Formula; Space group; System; measured; Functional; Remark; Result
alpha-quartz SiO2; P3221; -; volume 12.56 Å³/atom (diffraction); PBE+D3; -; mean atomic volume 12.1 Å^3/atom
hexagonal pentatantalum trisilicide; -; +2% (0001) biaxial strain; -; PW91; -; density of electronic states g(E) within roughly 0.4 eV on either side of the Fermi level 0.675 states/eV per atom
ordered NiGe0.5Si0.5; #11; 4 GPa; -; GGA-PBE; -; "longest Ni–neighbour distance in the first coordination sphere 2.834 Å; volume change -2.524 %"
MnNbSi2; P21; +1.6% uniaxial strain along [010]; -; GGA-PBEsol; -; mean atomic volume 13.7 Å^3/atom
ordered Ge0.875Si0.125; #25; +3% (100) biaxial strain; -; DFT-LDA; -; mean atomic volume 22.6 Å^3/atom
YTlSSe; R3m; -; -; r²SCAN; doubtful: it includes the strain energy of another functional's geometry; formation enthalpy -1.68 eV per atom
Mg2CdZnO4; #156; +4.5% [1-100]/[0001] shear strain; -; MACE-MPA-0 (machine-learned potential); -; "strain energy 2.508 meV atom⁻¹; shear stress 1.363 GPa"
ordered Ge0.5Si2.5N4; #6; +2% (001) biaxial strain; -; GFN1-xTB (tight binding); -; "strain energy 8.978 meV atom⁻¹; ⟨σ∥⟩ (tension positive) 6.151 GPa"
KCaZrBiO6; #216; constrained to the KCaZrNbO6 lattice; -; r²SCAN; -; average electron effective mass 0.36 m0
SrInVO4; I4mm; at 5 GPa; -; MACE-MPA-0 (machine-learned potential); -; mean atomic volume 13.1 Å^3/atom
Cu3In2AlO6; C2/m; -; -; GGA-PBE; -; "shortest In–neighbor distance in the first coordination shell 2.185 Å; longest In–neighbour distance in the first coordination sphere 2.211 Å"
MoReC2Se2; P2/m; -; -; LDA (VWN); -; calculated E_gap 0.00 eV